DFT results

CdCl2 (cadmium(II) chloride) (#166) by HSE06 -> theoretical band-gap energy 4.93 eV; vs measured: band gap 6.4 eV (single crystal, near-normal-incidence reflectance)
HgSO4 (mercuric sulfate) (#31) by HSE06 -> theoretical band-gap energy 3.19 eV; vs measured: band gap 4.13 eV (298 K, UV-Vis-NIR transmittance)
CaAgBi (#189) by r²SCAN -> theoretical band-gap energy 0.00 eV
scheelite-type AgTcO4 (I41/a) by r²SCAN -> theoretical band-gap energy 1.73 eV
La(CN2)Cl (#11) by HSE06 -> theoretical band-gap energy 4.66 eV
BeSn(BO3)F (#143) by HSE06 -> theoretical band-gap energy 4.56 eV
Li2SrHfF8 (#82) by DD-r²SCANH with spin-orbit coupling -> theoretical band-gap energy 13.07 eV
Bi3O2S2Cl (#107) by HSE06 -> theoretical band-gap energy 1.25 eV
anti-Ruddlesden-Popper Ca4Sb2O (I4/mmm) by HSE06 -> theoretical band-gap energy 1.57 eV
defect chalcopyrite CdIn2Te4 (I-4) by HSE06 -> theoretical band-gap energy 1.66 eV; vs measured: band gap 1.15 eV (293 K, indirect, unpolarized, optical absorption)
K5V3F20 (P-1) by HSE06 -> theoretical band-gap energy 3.48 eV
Ni(CN)2 (Fmm2) by HSE06 -> theoretical band-gap energy 4.46 eV; vs measured: Ni(CN)2 (I41/amd): band gap 2.0 eV (powder, diffuse reflectance edge)
B1 silver(I) bromide by DD-RSH-CAM with spin-orbit coupling -> theoretical band-gap energy 2.87 eV; vs measured: band gap 2.69 eV (4.2 K, optical absorption)
SnCl3F (#20) by HSE06 -> theoretical band-gap energy 4.58 eV
LiBiS2 (#164) by evGW0 -> theoretical band-gap energy 2.18 eV
GeO2 (germanium oxide) (#137) by HSE06 -> theoretical band-gap energy 4.13 eV; vs measured: GeO2 (rutile, P42/mnm): band gap 4.68 eV (10 K, optical absorption)
beta-germanium(IV) sulfide (#14) by r²SCAN+rVV10 -> theoretical band-gap energy 2.72 eV; vs measured: GeS2 (phase not stated): band gap 3.4 eV
SrTe2Br (Cmcm) by r²SCAN -> theoretical band-gap energy 0.00 eV
LiIr2Ge (Fm-3m) by r²SCAN -> theoretical band-gap energy 0.00 eV
Li2TiCl6 (#162) by HSE06 -> theoretical band-gap energy 3.02 eV
ellisite (Tl3AsS3) (#160) by HSE06 -> theoretical band-gap energy 1.72 eV
NbBr4 (niobium tetrabromide) (#12) by r²SCAN+D4 -> theoretical band-gap energy 1.08 eV
InVO4 (indium vanadate) (#88) by HSE06 -> theoretical band-gap energy 3.15 eV
Sb2TeSe2 (#166) by HSE06 -> theoretical band-gap energy 0.79 eV